crystal; symmetry; case; functional; remark; volume [A^3/atom]; experimental value
yttrium cadmium silicide (Y2Cd3Si2); C2/m, No. 12; -; r²SCAN+rVV10; -; 21.2; -
scheelite-type BaWO4; I41/a, No. 88; +1% isotropic strain within the (100) plane; HSE06 hybrid DFT; -; 17.1; -
Sn5SiC4; Cm; at 16 GPa; CHGNet 0.3.0 (machine-learned potential); -; 15.4; -
NbW5Mo6; Immm; -; DFT (PBEsol); -; 15.6; -
scandium cobalt arsenide (Sc2CoAs); Amm2, No. 38; -2.4% isotropic strain within the (010) plane; r2SCAN meta-GGA; -; 16.9; -
NbPt2Al3 intermetallic; P4/mmm, No. 123; -; DFT (PBEsol); -; 15.0; -
YLaAl4 intermetallic; F-43m, No. 216; -; SevenNet-0 (machine-learned potential); -; 21.5; -
Al4GeO4; Cmc21, No. 36; -; SevenNet-l3i5 (machine-learned potential); -; 16.1; -
SeO2; Pmc21, No. 26; -1% isotropic strain within the (010) plane; rev-vdW-DF2; doubtful: it relaxed to a cell whose proportions differ from the given one's by over 8%; 14.1; unstrained SeO2 (P42/mbc): volume = 14.58 Å³/atom (139 K, diffraction)
9R-BaSiO3; -; +0.75% isotropic strain within the (0001) plane; CHGNet 0.3.0 (machine-learned potential); -; 12.4; -
PuRu intermetallic; Pm-3m, No. 221; -; AM05; doubtful; 18.1; volume = 19.03 Å³/atom (diffraction)
C10Br8; P21/c, No. 14; -; r²SCAN+D3(BJ)-ATM; -; 21.6; C10Br8 (Pbcn): volume = 20.44 Å³/atom (100 K, diffraction)
Y4Pt4Ga intermetallic; C2/m, No. 12; -; SevenNet-0 (machine-learned potential); -; 21.8; -
hafnium zirconium niobium nitride (HfZrNbN3); P3m1, No. 156; -; DFT (PBEsol); -; 11.2; -
magnesium beryllium manganese selenide (MgBeMn4Se6); P3m1, No. 156; -; DFT (PBEsol); -; 23.6; -
barium lutetium bismuth oxide (Ba2LuBiO6); P4/mmm, No. 123; 33% unlike-species pairs, P4/mmm ordering; DFT (PBEsol); -; 15.6; -
ordered TaW0.5Mo2.5; I4/mmm, No. 139; -; r2SCAN meta-GGA; -; 16.2; -
CO2; Pnma, No. 62; 1 GPa; rev-vdW-DF2; -; 13.1; CO2 (Pa-3) at ambient pressure: volume = 14.82 Å³/atom (150 K, diffraction)
CeCu2Al3 intermetallic; P6/mmm, No. 191; -; DFT-LDA; -; 16.2; -
Ir7Zn; Fm-3m; -; r2SCAN meta-GGA; -; 14.1; -
copper zinc tin sulfide (Cu2ZnSnS4); P-42c, No. 112; -; MACE-MPA-0 (machine-learned potential); -; 20.4; Cu2ZnSnS4 (I-4): volume = 20.02 Å³/atom (293 K, diffraction)
Pd7AlGe2; I4/mmm; -; BEEF-vdW; -; 16.4; -
Ti10Mn8FeCu intermetallic; I4/mmm, No. 139; -; r2SCAN meta-GGA; doubtful: the cells may be in different spin or electronic states, so their differences needn't come from the stated change; 13.1; -
Cd3SeTe2; P-3m1, No. 164; -; SCAN; -; 26.1; -
C9H9ClO3; P21; at 2 GPa; r²SCAN+D3(BJ); -; 8.8; C9H9ClO3 (P21) at ambient pressure: volume = 10.29 Å³/atom (122 K, diffraction)
Cu2CdSnS2Se2; C2; -; PET-MAD-S 1.6 (machine-learned potential); -; 22.8; -
Y6Rh2Al5ZnGe4; Amm2, No. 38; -; HSE06 hybrid DFT; -; 19.6; -
HfAu4Cd; C2/m; -; GAM; -; 19.5; -
Co2PdPtMn8 intermetallic; C2/m, No. 12; -; MACE-MPA-0 (machine-learned potential); -; 12.6; -
NiGeO3; Cmcm, No. 63; -; CHGNet 0.3.0 (machine-learned potential); -; 9.6; -
RhNi4 intermetallic; I4/mmm, No. 139; -1% isotropic strain within the (001) plane; SevenNet-l3i5 (machine-learned potential); -; 11.6; -
LaAu4Al3 intermetallic; P4/mmm, No. 123; -; HSE06 hybrid DFT; -; 20.1; -